DFT results

1. rhombohedral Sn4Te3SeH4I4 (R3m): hybrid DFT (HSE06) calculated lowest direct bandgap 0.751 eV
2. PbSn4O9 (C2): evGW@r2SCAN calculated lowest direct bandgap 5.093 eV
3. triclinic C22H12Se2 (P1): r2SCAN+D3(BJ) (remark: doubtful: the cell isn't fully relaxed) calculated lowest direct bandgap 1.361 eV
4. C8H18N2Te4 (C2/m), -1.5% biaxial strain in the (100) plane: HSE06+D3(BJ) calculated lowest direct bandgap 1.865 eV, harmonic mean of the directional hole effective masses 0.967 m0
5. tetragonal YOBr (yttrium oxybromide) (P4/nmm), on the lattice of SbOBr: optB88-vdW calculated lowest direct bandgap 4.225 eV
6. rhombohedral InGaN2 (R3m), +3.6% shear strain between [11-20] and [1-100]: HSE06@PBE calculated lowest direct bandgap 1.060 eV; vs experimental value: In0.5Ga0.5N (alloy, wurtzite, P63mc): band gap = 1.75 eV (film, 295 K, optical absorption)
7. tetragonal Mg2Ti2Ir2InAl (P-4m2), -0.5% biaxial strain in the (001) plane: GW (G0W0@PBEsol) calculated lowest direct bandgap 1.303 eV, median energy of optical transitions 2.929 eV
8. Li2MgTiS4 (I-4): HSE12s calculated lowest direct bandgap 3.880 eV